trigonal palladium(II,IV) fluoride (space group P321) by vdW-DF-cx (remark: doubtful: it relaxed to a cell whose proportions differ from the given one's by over 8%) → heat of formation -1.26 eV atom⁻¹; vs experiment: PdF3 (R-3): formation enthalpy = -482 kJ/mol
trigonal In₂Te (space group P3̄m1) by AM05 (remark: doubtful) → N(E) within ~0.4 eV of EF 0.277 states/eV per atom
YIr2B2 (space group Fddd), (010) surface, 6.9 Å film by DFT-HSE06 → calculated band-gap energy 0.00 eV
tetragonal Ir₂DySi₂ (space group I4/mmm), neutral iridium vacancy (V_Ir), pure-element reservoirs, 25-atom supercell by DFT-PBEsol → formation energy E_f 2.51 eV
hexagonal SnTaSe₂ (space group P6₃/mmc) by DFT-r2SCAN → lattice parameter along the a axis 3.436 Å, cell parameter along the c axis 18.47 Å, calculated density 8.048 g/cm3, average nearest-neighbor distance ⟨dNN⟩ 2.680 Å, minimum atomic pair distance r_min 2.587 Å; vs experiment: a = 3.42, c = 18.38 Å (powder X-ray diffraction)
rhombohedral HgSrO₂ (space group R3̄m) by SevenNet-l3i5 (machine-learned potential) → mean atomic volume 21.1 Å³ per atom; vs experiment: HgSrO2 (P3221): volume = 20.14 Å³/atom (diffraction)
tetragonal niobium(V) oxybromide (space group P4̄2₁m), iodine on the bromine site (I_Br) (1-fold site), site fraction 1/24 by r2SCAN+D3(BJ) → calculated largest gap near EF 1.900 eV, calculated E_gap (HOMO-LUMO) 1.900 eV
monoclinic CuMgKS₂ (space group P2/c), neutral magnesium vacancy (V_Mg), 40 atoms per supercell by DFT (LDA) (remark: doubtful: the moment doesn't fit the electron count, so bands are partly filled on this k-mesh) → total spin moment ms of the cell 1.236 μB, maximum site-projected spin moment 0.198 μB
monoclinic Cu₃PSSe₃ (space group Cm), tellurium on the selenium site (Te_Se) (site 1 of 2), site fraction 1/12 by DFT-r2SCAN → lattice parameter along the a axis 7.678 Å, lattice parameter b 7.728 Å, cell parameter along the c axis 6.552 Å, ⟨dNN⟩ (dopant site, 4-fold coordination) 2.521 Å, relative change in volume per atom 1.548 %
trigonal PtCo₂Fe₃ (space group P3̄m1), (101̄0) surface, slab thickness = 14.0 Å by DFT-PBEsol → calculated band-gap energy 0.00 eV
tetragonal Cd₇Se₅Te₂ (space group I4̄m2), neutral cadmium-on-tellurium antisite defect (Cd_Te), pure-element reservoirs, 28-atom supercell by vdW-DF2 (remark: doubtful: it includes the strain energy of another functional's geometry) → formation energy E_f 2.18 eV
monoclinic Bi₄Se₃Te₃ (space group Cm) by rev-vdW-DF2 → mean atomic volume 31.8 Å³ per atom